Simulation summary

| compound | symmetry | case | experiment | functional | remark | result |
|---|---|---|---|---|---|---|
| Zn2LaBiO6 | R-3 | +1.8% [11-20]/[1-100] shear strain | - | PET-OMat-S (machine-learned potential) | - | energy relative to the unstrained structure 0.526 meV per atom; shear stress 0.806 GPa |
| TaCoNiAl5 | Pmm2 | on the lattice of TaNbNiAl5 | - | HSE06 hybrid DFT | - | theoretical E_gap 0.00 eV |
| Yb2NiPdSb2 | P-4m2 | fixed Yb2PdPtSb2 cell | - | DFT (PBEsol) | doubtful: the cells may be in different spin or electronic states, so their differences needn't come from the stated change | G_H 32.96 GPa; VRH-averaged elastic modulus E 84.52 GPa; elastic stiffness coefficient c11 105.1 GPa; elastic stiffness coefficient c12 46.44 GPa; elastic stiffness coefficient c13 39.85 GPa; elastic stiffness coefficient c33 119.7 GPa |
| Sr4N2HCl | R-3m | - | - | r2SCAN meta-GGA | - | V/N 21.5 Å³/atom |
| ZrMo3V2N6 | P3m1 | - | - | vdW-DF2 | - | mean density of states in a window of roughly ±0.4 eV centred on E_F 0.535 states/eV per atom |
| Hf5Mo4 | P-3m1 | - | - | PET-OMat-S (machine-learned potential) | - | lowest Γ-point phonon frequency excluding acoustic modes (imaginary reported as negative) 68.57 1/cm |
| FeCuSbAsS6 | R3 | - | - | PBEsol+DMFT | - | largest persistent d-electron local moment in the paramagnet 0.391 μB; maximum instantaneous local moment of a d shell 1.634 μB; mass enhancement factor 1.206 |
| MgSbSe3 | R-3 | - | - | GLLB-SC | - | electron effective mass 0.54 m₀ |
| CaSbO3 | R-3 | - | - | DFT (PBEsol) | - | elastic stiffness coefficient c33 162.8 GPa; elastic stiffness coefficient c44 56.43 GPa; median ħω of optical transitions 5.692 eV; VRH Poisson's ratio 0.305; speed of sound (longitudinal, polycrystalline) 6.349 km/s; polycrystalline transverse sound velocity 3.362 km/s |
| SrLa2S2F4 | I4/mmm | - | - | r2SCAN meta-GGA | - | elastic stiffness coefficient c13 65.55 GPa; elastic stiffness coefficient c33 139.2 GPa; elastic stiffness coefficient c44 49.36 GPa; VRH Poisson's ratio 0.280; speed of sound (longitudinal, polycrystalline) 5.495 km/s; polycrystalline transverse sound velocity 3.038 km/s |
| Rb2TlTb3S6 | C2/m | - | - | HISS | - | theoretical E_gap 3.15 eV |
| HfSe2 | R-3m | - | - | PET-OMat-S+D3(BJ) (machine-learned potential) | - | heat of formation -1.33 eV atom⁻¹ |
| Rb3NaAu2Sb2 | Pm | fixed K3NaAu2Sb2 cell | - | HSE06 hybrid DFT | doubtful | m_h* (harmonic average over directions) 1.392 m₀ |
| GaAs3Sb4Se4Te8 | Pm | - | - | PET-OMAD-S+D3(BJ) (machine-learned potential) | - | V/N 25.7 Å³/atom |
| gray As | R-3m | -2.4% (0001) biaxial strain | unstrained As (A7, R-3m): highest zone-centre phonon 257 cm⁻¹ (A1g mode, approximate, Raman spectroscopy) | PBEsol+D3(BJ) | doubtful: it relaxed to a cell whose proportions differ from the given one's by over 8%; without LO-TO splitting | maximum zone-center phonon frequency (no LO-TO splitting) 227 1/cm |
| La2Au3Al4Ge | P-4m2 | - | - | PET-OMat-S (machine-learned potential) | - | V/N 21.0 Å³/atom |
| In3Ga2P4As | I-4m2 | - | - | GFN1-xTB (tight binding) | - | V/N 24.7 Å³/atom |
| CH3GeNO | Pnma | at 2 GPa | - | HSE06+BSE | - | exciton binding energy (lowest direct state) 2.013 eV; photon energy of the first optically allowed exciton resonance 4.985 eV; real part of the complex refractive index at 589 nm with excitonic effects 1.796 |
| Ti3CoIr2Si3 | P3m1 | fixed Ti3CoNi2Si3 cell | - | OFR2 | - | mean density of states in a window of roughly ±0.2 eV centred on E_F 0.745 states/eV per atom |
| InAl7P2As6 | Pm | - | - | LAK | doubtful: it includes the strain energy of another functional's geometry | heat of formation -0.59 eV atom⁻¹ |
| TaRhCoZn | F-43m | +1.2% (110) biaxial strain | - | DFT (PBEsol) | - | orbital magnetic moment of the most magnetic element 0.021 μB; energy relative to the unstrained structure 3.505 meV per atom; ⟨σ_∥⟩ (tension positive) 3.561 GPa |
| RaSb2O6 | P-31m | - | - | DFT (PBEsol) | - | theoretical E_gap 2.82 eV |
| In3BN2P2 | P3m1 | - | - | r2SCAN meta-GGA | - | V/N 17.1 Å³/atom |
| NiTi | P-3 | +0.5% uniaxial strain along [0001] | unstrained NiTi (P-3): volume 13.66 Å³/atom (diffraction) | MACE-MPA-0 (machine-learned potential) | - | V/N 13.6 Å³/atom |